Calculated properties

A sheet of In6TeS5 (+1.5% uniaxial strain along a shortest lattice vector, other dimensions held) was studied in PBEsol, where its theoretical bandgap energy equals 1.7 eV.

ordered CdSe0.5Te0.5 (R-3m) (lattice parameters set to Sn2SeTe values) was studied in revPBE, where its theoretical bandgap energy equals 0.0 eV.

TiMo2SnSe8 (C2/m) (uniaxial [001] strain of -2%) was studied in PBE, where its theoretical bandgap energy equals 0.0 eV.

Within HSE06, Zn2NCl (P3m1) (+3% biaxial strain in the (0001) plane, other dimensions held) is found to have a theoretical bandgap energy of 1.2 eV. In experiments on unstrained Zn2NCl (Pna21), the band gap is 3.21 eV.

PbHgSSe (P4/mmm) was studied in HSEsol, where its theoretical bandgap energy equals 0.0 eV.

CoPd3 (P4/mmm) (lattice parameters set to CoNi3 values) was studied in PBEsol, where its theoretical bandgap energy equals 0.0 eV.

chalcopyrite copper aluminium ditelluride was studied in GLLB-SC, where its theoretical bandgap energy equals 2.5 eV. In the lab, CuAlTe2 (I-42d) shows a band gap of 2.06 eV.

cubic gallium monophosphide was studied in PBEsol, where its theoretical bandgap energy equals 1.4 eV. As measured, it has a band gap of 2.35 eV.

Within PBE, TiTaC (P3m1) is found to have a theoretical bandgap energy of 0.0 eV.

Within PBE, ordered Hf0.5Ti0.5WSi2 (Pm) is found to have a theoretical bandgap energy of 0.0 eV.

Within r2SCANh, ScTaO4 (scandium orthotantalate) (Cmc21) is found to have a theoretical bandgap energy of 4.8 eV.

Ruddlesden-Popper Sr2ZrO4 (I4/mmm) (-3% biaxial strain in the (001) plane) was studied in HSE06@PBE, where its theoretical bandgap energy equals 5.5 eV.